Computed values

r2SCAN gives cadmium on the gallium site in Al3GaAs2Sb2 in No. 156 (1 in 4) a lattice constant a of 4.180 Å, a unit cell dimension c of 13.91 Å, a mean dopant-site bond length (CN = 4) of 2.660 Å and a volume change per atom of 0.878 %.

r2SCAN gives iron on the iridium site in SnRhIrHf in No. 119 (12.5% Fe) a lattice constant a of 4.228 Å, a unit cell dimension c of 7.460 Å, a mean dopant-site bond length (CN = 12) of 2.845 Å and a volume change per atom of -0.679 %.

r2SCAN gives tin on the gallium site (site 1 of 2) in GaInScN3 in No. 12 (1 in 4) a lattice constant a of 16.63 Å, a cell length b of 3.198 Å, a unit cell dimension c of 5.489 Å, a mean dopant-site bond length (CN = 6) of 2.215 Å and a volume change per atom of 3.310 %.

r2SCAN predicts that aluminum on the germanium site in PdZrGe in No. 62 (1 in 8) has a lattice constant a of 6.711 Å, a cell length b of 3.969 Å, a unit cell dimension c of 7.744 Å, a mean dopant-site bond length (CN = 9) of 2.714 Å and a volume change per atom of 0.312 %.

r2SCAN predicts that gold on the rhodium site in RhMnNb6 in No. 200 (1 in 4) has a lattice constant a of 5.120 Å, a mean dopant-site bond length (CN = 12) of 2.905 Å and a volume change per atom of 0.633 %.

r²SCAN+D3(BJ) predicts that Sn2TaSSe5 in No. 156 has a lattice constant a of 3.690 Å and a unit cell dimension c of 18.52 Å.

r2SCAN predicts that platinum on the silver site in AgIF6 in No. 225 (1 in 4) has a lattice constant a of 8.766 Å.

HSE06 gives monoclinic BiBa2SbO6 a lattice constant a of 10.44 Å, a cell length b of 6.030 Å, a unit cell dimension c of 6.078 Å, a theoretical density of 7.458 g/cm³, an average nearest-neighbor distance of 2.173 Å and an angle between the a and c axes of the conventional cell of 125.3 deg.

r2SCAN gives Ag5Y2Mg in No. 139 a lattice constant a of 4.986 Å and a unit cell dimension c of 13.39 Å.

r2SCAN predicts that indium on the zinc site in ZnNi3Y2Ge4 in No. 115 (1 in 4) has a lattice constant a of 4.059 Å, a unit cell dimension c of 9.984 Å, a mean dopant-site bond length (CN = 4) of 2.613 Å and a volume change per atom of 1.373 %.

r2SCAN gives ZnAu11Ba in No. 12 a lattice constant a of 5.541 Å, a cell length b of 13.21 Å, a unit cell dimension c of 7.249 Å and an angle between the a and c axes of the conventional cell of 108.0 deg.

r2SCAN gives Ag substituting for Ti (next to 12 Co and 4 Ti) in Ti3NbCo8 in Cm (1 in 9) a lattice constant a of 8.093 Å, a cell length b of 4.673 Å, a unit cell dimension c of 8.094 Å, a mean dopant-site bond length (CN = 16) of 2.779 Å and a volume change per atom of 0.240 %.

r2SCAN predicts that tungsten on the platinum site in Cu3Pt in No. 221 (1 in 8) has a lattice constant a of 3.685 Å, a mean dopant-site bond length (CN = 12) of 2.596 Å and a volume change per atom of 0.175 %.

r2SCAN gives bismuth on the tin site (site 1 of 2) in Sn4Ni15Sb in No. 123 (12.5% Bi) a lattice constant a of 3.699 Å, a unit cell dimension c of 18.47 Å, a mean dopant-site bond length (CN = 12) of 2.649 Å and a volume change per atom of 0.811 %.

r²SCAN+rVV10 predicts that MnCaCl6 in No. 5 has a lattice constant a of 6.464 Å, a cell length b of 11.24 Å, a unit cell dimension c of 6.065 Å, a theoretical density of 2.487 g/cm³, an average nearest-neighbor distance of 2.333 Å and an angle between the a and c axes of the conventional cell of 111.2 deg.

r2SCAN predicts that NbHf4C5 in No. 12 has a lattice constant a of 5.639 Å, a cell length b of 3.256 Å and a unit cell dimension c of 13.44 Å.

r2SCAN predicts that Ir4Cu3CaO12 in No. 204 has a lattice constant a of 7.445 Å. When it is measured, a = 7.474 Å.

r²SCAN+D3(BJ) predicts that InSb2Te4 in R-3m has a lattice constant a of 4.303 Å, a unit cell dimension c of 41.17 Å, a theoretical density of 6.557 g/cm³, an average nearest-neighbor distance of 3.037 Å and an average layer spacing d_avg of 13.72 Å.

r²SCAN+D3(BJ) predicts that chlorine on the selenium site (site 2 of 3) in Sn2V2S5Se3 in No. 6 (1 in 6) has a lattice constant a of 6.362 Å, a cell length b of 3.546 Å, a unit cell dimension c of 11.64 Å, a mean dopant-site bond length (CN = 3) of 2.632 Å and a volume change per atom of 1.142 %.

r²SCAN+D3(BJ) gives TaHf2Te6 in No. 12 a lattice constant a of 17.84 Å, a cell length b of 3.858 Å, a unit cell dimension c of 8.295 Å, a theoretical density of 8.006 g/cm³, an average nearest-neighbor distance of 2.836 Å and an angle between the a and c axes of the conventional cell of 108.7 deg.

r2SCAN predicts that ordered Hf2.5Zr1.5N in No. 15 has a lattice constant a of 11.06 Å, a cell length b of 12.87 Å and a unit cell dimension c of 6.403 Å.

r2SCAN predicts that Ti5NbO12 in No. 12 has a lattice constant a of 8.841 Å, a cell length b of 6.576 Å and a unit cell dimension c of 7.188 Å.

r2SCAN predicts that Hf substituting for Nb (site 3 of 3) in Ti2Nb4N3 in Cm (1 in 12) has a lattice constant a of 5.302 Å, a cell length b of 9.099 Å, a unit cell dimension c of 4.894 Å, a mean dopant-site bond length (CN = 3) of 2.196 Å and a volume change per atom of 0.717 %.

r2SCAN predicts that ZrY2CaP4 in No. 10 has a lattice constant a of 6.818 Å, a cell length b of 3.951 Å and a unit cell dimension c of 6.895 Å.